Computed values

Task: estimate the PBE0@PBE result for Ba2ZrSnO6 [P4/mmm].
Answer: calculated widest band gap in the vicinity of the Fermi level 4.802 eV and calculated highest occupied to lowest unoccupied eigenvalue gap 4.802 eV
In the lab, BaZr0.5Sn0.5O3 (alloy, Pm-3m) shows a band gap of 4.2 eV (UV-vis diffuse reflectance at room temperature).

Q: What does HSE06@PBE give for ZrLi₄O₄ [Cmcm, no. 63]?
A: The calculated widest band gap in the vicinity of the Fermi level is 6.108 eV and the calculated highest occupied to lowest unoccupied eigenvalue gap is 6.108 eV.

Task: estimate the RPBE result for Be₄AgLi₃P₄ [I4mm, no. 107].
Answer: calculated widest band gap in the vicinity of the Fermi level 0.909 eV and calculated highest occupied to lowest unoccupied eigenvalue gap 0.909 eV

Task: estimate the PBE result for Zr₂Ba₃O₇ [I4/mmm, no. 139].
Answer: calculated widest band gap in the vicinity of the Fermi level 3.222 eV and calculated highest occupied to lowest unoccupied eigenvalue gap 3.222 eV